Pd$_{5}$Ag$_{2}$As (palladium silver arsenide) (space group I4/mmm), -2.25% equibiaxial strain in (110) | r2SCAN | volume 15.6 Å³/atom
TiRu$_{2}$MoN$_{4}$ (titanium ruthenium molybdenum nitride) (space group P$\bar{3}$m1), 12 GPa | PBEsol | volume 9.4 Å³/atom
intermetallic Zr$_{2}$TiV$_{6}$Mn$_{3}$ (space group Immm), [001] axis strained uniaxially by +1% | MACE-MPA-0 (machine-learned potential) | volume 14.3 Å³/atom
In$_{4}$NPBi$_{2}$ (space group P3m1) | r2SCAN (remark: doubtful: this method may have relaxed the cell to another structure than the given one) | volume 28.4 Å³/atom
intermetallic YIrAgAl$_{5}$ (space group C2/m), [010] axis strained uniaxially by -2% | PBEsol | volume 17.8 Å³/atom
Na$_{2}$PbI$_{4}$ (sodium lead iodide) (space group Imma), Imma-ordered, unlike-pair fraction 62% | HSE06 | volume 38.9 Å³/atom
Ta6CP5 (space group Amm2) | r2SCAN | volume 16.8 Å³/atom
HfTiIr4Zn2 (space group I-4m2), -0.8% biaxial strain in the (001) plane | r2SCAN | volume 14.8 Å³/atom
intermetallic CuAgSn$_{6}$ (space group R$\bar{3}$) | SevenNet-l3i5 (machine-learned potential) | volume 25.3 Å³/atom
FeCoNi2 (space group I4/mmm), +2.4% biaxial strain in the (001) plane | r2SCAN | volume 11.1 Å³/atom
intermetallic Mn$_{2}$Ga$_{5}$ (space group P4/mbm), +2.4% equibiaxial strain in (110) | r2SCAN (remark: doubtful) | volume 15.5 Å³/atom [experiment: unstrained Mn2Ga5 (P4/mbm): volume = 15.19 Å³/atom (293 K, diffraction)]
intermetallic Ti$_{5}$Cu$_{4}$Al (space group P4/mmm) | PBEsol | volume 14.2 Å³/atom
intermetallic W$_{2}$Ru$_{5}$ (space group R$\bar{3}$m) | PET-OMat-S (machine-learned potential) | volume 14.6 Å³/atom
ZrIr$_{2}$SiGe (space group I4mm) | PBEsol | volume 15.8 Å³/atom
intermetallic Ga$_{8}$Pb (space group I4/mmm) | SOGGA | volume 19.0 Å³/atom
ScInS2 (space group R-3m) | SCAN+rVV10 | volume 22.5 Å³/atom